First-principles data

compound  space group  case  theory  remark  result  experimental value
γ-TaNO  -  -  GGA-PBEsol  -  mean electronic relative permittivity 7.494; long-wavelength refractive index (mean over directions) 2.737  -
Ba2SrTeO6  R-3, no. 148  -  GGA-PBEsol  -  volume 15.7 Å³/atom  -
wurtzite AlN  P63mc, no. 186  biaxially strained by -0.8% in the (11-20) plane  MEAM (force field)  -  volume 10.4 Å³/atom  unstrained AlN (P63mc): volume 10.43 Å³/atom (diffraction)
ordered Cs0.6Li0.4I  Imm2, no. 44  -  PBEsol+D3(BJ)  doubtful: it relaxed to a cell whose proportions differ from the given one's by over 8%  formation energy -1.90 eV/atom  -
NbVW  P4/nmm  -  GGA-PBEsol  -  lowest optical phonon at the zone centre (negative if imaginary) 63.10 cm⁻¹; resistivity from phonons at 300 K (in the basal plane) 12.57 μΩ cm; resistivity from phonons at 300 K (along c) 26.47 μΩ cm; electron-phonon coupling constant λ 0.734; electrons' mean free path at 300 K 4.707 nm  -
Ta8Al  I4/mmm, no. 139  biaxially strained by +0.5% in the (001) plane  EAM (force field)  without LO-TO splitting  highest zone-center phonon frequency 243 cm-1  -
A15 Nb3Sn  -  -2% uniaxial strain parallel to [111]  r²SCAN  -  theoretical band gap 0.00 eV  unstrained Nb3Sn (A15, Pm-3n): band gap 0 eV (a metal, no gap)
AgGeSb  P63mc, no. 186  with the lattice vectors of NaGeSb  r²SCAN  -  mean distance to the nearest neighbour 2.798 Å; mean distance from the Ag site to its 7 nearest neighbours 3.237 Å  -
V6CuPd  Pm-3, no. 200  -  r²SCAN  doubtful  electron-phonon coupling constant λ 1.641; electrons' mean free path at 300 K 0.864 nm  -
Si2CN4  Aea2, no. 41  +1.2% uniaxial strain parallel to [100]  r²SCAN  -  theoretical band gap 4.92 eV  -
InGa5Sb6  R3, no. 146  -  PET-MAD-S 1.6 (machine-learned potential)  -  formation energy -0.22 eV/atom  -
B3NP2  Imm2  +1.2% uniaxial strain along [001]  r²SCAN  -  lattice constant a 3.003 Å; lattice constant b 9.014 Å; lattice constant c 4.295 Å; density 3.096 g/cm³; mean distance to the nearest neighbour 1.728 Å; shortest distance from P to its first shell of neighbours 1.929 Å  -